{"compound": "Al3AuY3Si2(10-10)", "space_group": "P-62m", "system": "film thickness 17.9 Å", "method": "DFT (LDA)", "remark": "doubtful: it includes the strain energy of another functional's geometry", "surface energy [J/m2]": 1.3}
{"compound": "Zr3Te2", "space_group": "I4/mmm", "system": "neutral missing Zr atom (VZr) (13-fold site), supercell of 25 atoms", "method": "r²SCAN+D3(BJ)", "density of states within about 0.4 eV of the Fermi level [states/eV per atom]": 0.687}
{"compound": "GaNi2La", "system": "(10-10) thin film, film thickness ~11 Å, plane indexed on the ordered lattice", "method": "DFT-r2SCAN", "remark": "doubtful", "density of states within about 0.2 eV of the Fermi level [states/eV per atom]": 0.666}
{"compound": "MoSi3C4", "space_group": "Pmm2", "system": "Ga at the Si position (GaSi) (site 2 of 2), doped with 8.33% gallium", "method": "DFT-PBEsol", "density of states within about 0.4 eV of the Fermi level [states/eV per atom]": 0.343}
{"compound": "TlK2Br3(001)", "space_group": "Immm", "system": "film thickness 7.0 Å", "method": "mTASK", "remark": "doubtful: the result may have an error that comes from the set-up or the analysis", "calculated band gap [eV]": 5.2}
{"compound": "hcp tin(11-20)", "system": "film thickness 10.1 Å", "method": "DFT-HSE06", "work function [eV]": 4.0, "observed": "Sn (β, tetragonal, I41/amd): work function 4.38 eV (photoelectric)"}
{"compound": "Sr2Sb2O2S3", "space_group": "C2/m", "system": "neutral missing O atom (VO), supercell of 27 atoms", "method": "DFT-HSE06", "calculated widest gap near the Fermi level [eV]": 1.479, "calculated gap between filled and empty levels [eV]": 1.479, "observed": "undoped Sr2Sb2O2S3 (P21/c): band gap 2.44 eV (powder, diffuse reflectance)"}
{"compound": "PtBa6S5(010)", "space_group": "C2/m", "system": "film thickness 13.4 Å", "method": "DFT-r2SCAN", "ionization potential [eV]": 4.1}
{"compound": "Au3Ti2", "space_group": "I4/mmm", "method": "DFT-PBEsol", "volume [Å³/atom]": 17}
{"compound": "M-type yttrium tantalate(110)", "system": "film thickness 9.5 Å", "method": "HSEsol", "electron affinity [eV]": 1.0}
{"compound": "SnPb2ZnSe2S2", "space_group": "P21/m", "method": "AM05", "electron effective mass [m_e]": 0.33}
{"compound": "TlGeSbBr6", "space_group": "P312", "system": "neutral O interstitial, 27-atom cell, from the pure elements", "method": "DFT-PBEsol", "formation energy [eV]": 2.4}